Computed values

At the r2SCAN meta-GGA level, K5AmMo4O16 (P2/m) shows a volume magnetization μ_0M of 0.16 T.
According to r2SCAN+rVV10, AgZn2Cl5 (Cmcm) has an enthalpy of formation of -1.17 eV per atom.
At the r2SCAN meta-GGA level, Na5LuMo4O16 (I41/a) shows a mean Na Bader volume of 8.8 Å^3, a mean Lu Bader volume of 11.5 Å^3, a mean Mo Bader volume of 10.2 Å^3 and a mean O Bader volume of 16.4 Å^3.
At the r2SCAN meta-GGA level, Au4AgTa (P4/mmm) shows an enthalpy of formation of -0.07 eV per atom.
According to r2SCAN+rVV10, BaSrPd (P3m1) has an abs. cross section per particle volume (small sphere in water, 400–700 nm) of 36 μm²/μm³ and an abs. cross section per particle volume (small sphere in water, 700–1350 nm) of 9.6 μm²/μm³.
At the r2SCAN meta-GGA level, tungstia (WO3) (P2_1/c) shows a W-site V_zz of 13.5 ×10²¹ V/m² and an asymmetry parameter of the electric field gradient at W of 0.89.
At the r2SCAN meta-GGA level, Sn6Co4Hf (I-42m) shows a DOS at the Fermi level (SOC included) of 0.48 per eV per atom.
At the r2SCAN shifted to the HSE06 gap level, Bi3SbO7 (P-1) shows a long-wavelength refractive index of 2.25, an optical permittivity ε_opt of 5.08, a n(589 nm) of 2.34, a Δn(λ → ∞) of 0.077, a birefringence (λ = 589 nm) of 0.086 and an Abbe coefficient of 21.
At the r2SCAN shifted to the HSE06 gap level, K-type europium pyrosilicate shows a threshold energy for direct absorption of 1 per micrometer of 2.77 eV, a computed excess of the optical onset over the energy gap of 0.00 eV, a threshold energy for direct absorption of 10 per micrometer of 2.91 eV, an absorption coefficient at 589 nm from direct transitions of 0.00 per μm and an ideal solar cell efficiency for a 0.5 μm thick absorber with direct absorption only of 7.5 %.
According to r2SCAN meta-GGA, BiIrSb (P2_1/c) has an abs. cross section per particle volume (small sphere in water, 400–700 nm) of 8.6 μm²/μm³ and an abs. cross section per particle volume (small sphere in water, 700–1350 nm) of 3.4 μm²/μm³.
At the r2SCAN+rVV10 level, C2H8NO6P (P2_1/c) shows a cell volume per atom of 8.4 Å3/atom. In the lab, it shows a volume of 8.77 Å³/atom (diffraction).
According to r2SCAN meta-GGA, Pt2IrRh (P4/nmm) has a (ρλ)_max (worst transport axis) of 7.80 ×10⁻¹⁶ Ω m².